DFT results

We ran r2SCAN+D4 on mercury(II) bromide iodide (HgIBr) (space group Cmc21, #36) and found that its lattice energy is 78.0 kJ/mol.
We ran r2SCAN meta-GGA on Ti3MoAs2 (space group P21/m, #11) and found that its ρ is 6.83 g/cm^3, its decomposition energy ΔE_d (compound minus competing phases) is 55 meV atom⁻¹, its cohesive energy of the solid is 5.03 eV atom⁻¹ and its Fermi-level density of states is 0.44 per eV per atom.
When lutetia (Lu2O3) (space group R-3c, #167) is calculated with GGA-PBE, the shear modulus G is 71 GPa and the E is 183 GPa. In the lab, Lu2O3 (Ia-3) shows a Young's modulus of 178 GPa (ceramic). In the lab, Lu2O3 (Mn2O3 type, Ia-3) shows a shear modulus of 69.31 GPa (polycrystal, 293 K, 96% dense, resonance).
When perovskite lutetium manganite is calculated with GGA-PBE, the mean atomic volume is 11.2 Å^3/atom. Experimentally, LuMnO3 (P63cm) has a volume of 11.96 Å³/atom (293 K, diffraction).
When CF-type monocalcium aluminate is calculated with r2SCAN meta-GGA, the theoretical E_g (direct) is 5.47 eV.
When CoRh (space group P4/nmm, #129) is calculated with GGA-PBEsol, the maximum local moment m_max is 1.69 Bohr magnetons, the magnetic polarization J is 0.00 T, the absolute DOS spin polarization at E_F is 0.0 % and the E(lowest non-FM order) − E(FM) is -12 meV per magnetic atom.
When AgIn5Se8 (space group P-42m) is calculated with HSE06 hybrid DFT, the theoretical band gap E_g is 1.18 eV. In the lab, AgIn5Se8 (P-42m) shows a band gap of 1.1 eV (polycrystal, UV-vis absorption edge).
When ThRh3CdS2 (space group R-3m) is calculated with GGA-PBE, the mean atomic volume is 19.2 Å^3/atom.
When Rb3Mo2I9 (space group R3m, #160) is calculated with r2SCAN meta-GGA, the theoretical E_g (direct) is 2.06 eV.
We ran PBE0 on cubic magnesium peroxide and found that its theoretical E_g (direct) is 7.47 eV, its ρ is 3.31 g/cm^3 and its decomposition energy ΔE_d (compound minus competing phases) is 142 meV atom⁻¹. Experimentally, it has a density of 3.3 g/cm³. Experimentally, MgO2 (Pa-3) has an optical gap of 4.41 eV (nanostructure, UV-Vis absorption).
When Li3Mn2ReO6 (space group C2/m) is calculated with r2SCAN+U, the maximum local moment m_max is 4.11 Bohr magnetons, the magnetic polarization J is 0.00 T, the absolute DOS spin polarization at E_F is 0.0 % and the E(lowest non-FM order) − E(FM) is -45.7 meV per magnetic atom.
When Tl2MnPdF6 (space group P4/mmm, #123) is calculated with HSE06 hybrid DFT, the theoretical band gap E_g is 2.95 eV.